DFT results

PET-OMAD-S (machine-learned potential) run on Nb2W2Mo (space group Fmm2, No. 42), (010) facet, film thickness 6.8 Å finished: surface energy = 2.87 J/m²
DFT-HSE06 run on Ga2Al (space group P4/mmm) finished: calculated band gap = 0.00 eV
DFT-PBEsol run on InGa3Al3P7 (space group R3m, No. 160), neutral aluminum vacancy (V_Al) (site 2 of 3), 42 atoms per supercell (remark: doubtful: it relaxed to a cell whose proportions differ from the given one's by over 8%) finished: net spin moment of the cell = 1.375 μB, largest spin moment on one atom = 0.192 μB
DFT-r2SCAN run on BaNiSnGe2 (space group I4mm, No. 107), (100) facet, film thickness 6.9 Å finished: density of states within about 0.2 eV of the Fermi level = 0.581 states/eV per atom
PET-MAD-S 1.6 (machine-learned potential) run on In2Ga2BNP4 (space group Cm, No. 8) finished: transverse speed of sound in a polycrystal = 3.250 km/s, elastic Debye temperature = 409.2 K
PET-OMat-S (machine-learned potential) run on TaW7 (space group P-4m2, No. 115), neutral interstitial hydrogen (H_i), 32-atom host supercell, W-rich regime finished: formation energy = 0.35 eV
DFT-HSE06 run on Mo4MnB2Si (space group Fmmm, No. 69), neutral native boron interstitial (B_i), 32 atoms per supercell (remark: not the ground state) finished: density of states within about 0.4 eV of the Fermi level = 0.379 states/eV per atom, spin polarisation near the Fermi level = 14.98 %, net spin moment of the cell = 11.86 μB, largest spin moment on one atom = 3.332 μB
DFT-r2SCAN run on Cd2HgSeTe2 (space group Cm, No. 8), neutral tellurium vacancy (V_Te) (next to 2 Cd and 2 Hg), 36 atoms per supercell finished: mean outward shift of the defect site's first shell of neighbours = -0.129 Å, largest shift of a host atom = 0.916 Å
DFT-r2SCAN run on Sc3Au2Ga4 (space group C2/m, No. 12), germanium atom occupying a gallium lattice site (Ge_Ga) (next to 1 Au and 2 Ga), substituted fraction x = 1/16 finished: density of states within about 0.4 eV of the Fermi level = 0.431 states/eV per atom
DFT-r2SCAN run on Rh2NiZn3 (space group P-3m1, No. 164), (10-10) facet, film thickness 3.6 Å finished: mean distance to the nearest neighbour = 2.427 Å, distance between the film's outermost nuclei = 2.692 Å, shortest distance between two atoms = 2.357 Å
SevenNet-0 (machine-learned potential) run on Pd8Cu2In (space group C2/m, No. 12), (100) facet, film thickness 13.2 Å finished: surface energy = 1.54 J/m²
DFT-HSE06 run on Ba2BiTaO6 (space group R-3), Zr substituting for Ta, 1 in 4 finished: calculated widest gap near the Fermi level = 3.120 eV, calculated gap between filled and empty levels = 0.000 eV [measured: Ba2BiTaO6 (R-3): band gap = 3.2 eV (film, 40 nm, optical absorption)]
rev-vdW-DF2 run on PtNi2Te3Se3 (space group R3, No. 146) finished: volume = 21.0 Å³ per atom
PET-MAD-S 1.6 (machine-learned potential) run on Ag6Cu (space group I4/mmm, No. 139), neutral copper on the silver site (Cu_Ag) (site 2 of 3), 35-atom host supercell, Cu-rich regime finished: formation energy = 0.44 eV
DFT-HSE06 run on La2AuSb4 (space group P-4m2, No. 115), neutral antimony on the gold site (Sb_Au), pure-element reservoirs, 28-atom supercell (remark: doubtful: it includes the strain energy of another functional's geometry) finished: formation energy = 1.04 eV
PET-MAD-S 1.6 (machine-learned potential) run on YPd6Ga4 (space group P-6m2, No. 187), neutral yttrium on the palladium site (Y_Pd) (4-fold site), pure-element reservoirs, 33-atom supercell finished: formation energy = 1.72 eV